Compound & Symmetry & System & Functional & Remark & Result & measured \\
\hline
Nb$_{5}$Te$_{4}$ & I4/m & - & PET-OMat-S (machine-learned potential) & - & heat of formation -0.37 eV/atom & - \\
orthorhombic perovskite NaTaO$_{3}$ & Pnma & [001] axis strained uniaxially by +2% & LDA & - & volume 11.5 Å^3/atom & unstrained NaTaO3 (Pnma): volume 12.54 Å³/atom (diffraction) \\
Pb2TiRuO6 & P4/mmm & - & r²SCAN & doubtful & volume 12.3 Å^3/atom & - \\
TlAs & Pm-3m & - & r²SCAN & - & volume 24.4 Å^3/atom & - \\
TiNbVSi$_{6}$ & P2 & - & GGA-PBE & - & volume 13.9 Å^3/atom & - \\
TaAl$_{12}$ & Im$\bar{3}$ & - & revTPSS & - & computed band-gap energy 0.00 eV & - \\
Sr$_{2}$ZnN$_{2}$ & I4/mmm & (001) plane strained biaxially by +2%, remaining dimensions unchanged & GGA-PBEsol & - & strain energy per atom 6.290 meV per atom; average in-plane stress (σ$_{xx}$ + σ$_{yy}$)/2 (tensile > 0) 2.852 GPa & - \\
WVO4 & Cmmm & - & r2SCAN+rVV10 & - & computed band-gap energy 0.00 eV & - \\
Fe$_{5}$Ni$_{2}$Pt & Pm & under 6 GPa pressure & GGA-PBEsol & - & unit-cell edge length a 4.416 angstrom; unit-cell edge length b 4.135 angstrom; lattice constant c 4.957 angstrom; density 10.86 g/cm3; average nearest-neighbour interatomic distance 2.416 angstrom; mean distance d$_{avg}$ of the 12 nearest atoms from the Fe site 2.522 angstrom & - \\
GaP & R$\bar{3}$m & +3.6% biaxial strain parallel to (0001) & GGA-PBEsol & doubtful & average high-frequency dielectric constant 13.21; isotropically averaged refractive index n(λ → ∞) 3.635 & unstrained GaP (F-43m): refractive index 3.31 (typical value); unstrained GaP (cubic, F-43m): electronic permittivity 8.8 \\
ZrSi$_{2}$O$_{6}$ & C222 & - & PET-OMAD-S (machine-learned potential) & - & volume 17.1 Å^3/atom & - \\
ScSiGeNbO$_{8}$ & I$\bar{4}$m2 & - & LDA & without LO-TO splitting & highest phonon wavenumber at q = 0 (without LO–TO splitting) 1022 cm⁻¹ & - \\
CsCl-type ZrRu & - & - & GGA-PBEsol & - & density of states within about 0.2 eV of the Fermi energy 0.297 states/eV per atom; Fermi-surface average of v$_{F}$ 6.351 10⁵ m/s; Voigt–Reuss–Hill shear modulus 84.54 GPa; aggregate Young's modulus Y (VRH) 222.2 GPa; C11 354.7 GPa; C12 121.4 GPa & - \\
Sn & I$\bar{4}$3d & - & rSCAN & - & volume 27.8 Å^3/atom & Sn (I41/amd): volume 27.05 Å³/atom (diffraction) \\
Sn$_{3}$C$_{2}$Ge & P6$_{3}$mc & (0001) plane strained biaxially by -2.25%, remaining dimensions unchanged & PET-OMat-S (machine-learned potential) & - & strain energy per atom 10.06 meV per atom; average in-plane stress (σ$_{xx}$ + σ$_{yy}$)/2 (tensile > 0) -3.595 GPa & - \\
Y$_{2}$Zn$_{17}$ & R$\bar{3}$m & - & GGA-PBEsol & doubtful & density of states within about 0.4 eV of the Fermi energy 0.248 states/eV per atom & - \\
In$_{2}$CN & P4/mmm & using the Zr$_{2}$CN cell parameters & r2SCAN+SOC & - & density of states within about 0.2 eV of the Fermi energy 0.411 states/eV per atom; Fermi-surface average of v$_{F}$ 5.494 10⁵ m/s & - \\
Mn$_{2}$PdPtNi$_{4}$ & Pmm2 & - & GGA-PBEsol & - & density 11.14 g/cm3; average nearest-neighbour interatomic distance 2.508 angstrom; unit-cell edge length a 3.614 angstrom; unit-cell edge length b 3.673 angstrom; lattice constant c 7.256 angstrom; mean distance d$_{avg}$ of the 12 nearest atoms from the Pd site 2.611 angstrom & - \\
BaPbZr2O6 & Pmm2 & -1.5% uniaxial strain along [001] & LDA & - & volume 14.0 Å^3/atom & - \\
Mg2PBr & R3m & - & PBE+D3 & - & volume 27.4 Å^3/atom & - \\
TiVO$_{4}$ & I$\bar{4}$m2 & Pmn2₁ symmetry before optimization & vdW-DF-C09 & - & density of states within about 0.4 eV of the Fermi energy 0.436 states/eV per atom; spin polarization near E$_{F}$ 79.82 %; largest on-site spin moment 0.795 Bohr magnetons & - \\
NbBGe$_{2}$ & R3m & - & GGA-PBE & - & heat of formation 0.15 eV/atom & - \\
ThCo2Ge2 & P4/nmm & spins alternating (110) planes & LDA & - & volume 15.6 Å^3/atom & - \\
GaBN$_{2}$ & R3m & - & GGA-PBEsol & - & transverse sound velocity v$_{t}$ of the polycrystalline aggregate 5.051 km/s; elastic Debye temperature θ$_{D}$ 817.9 K & - \\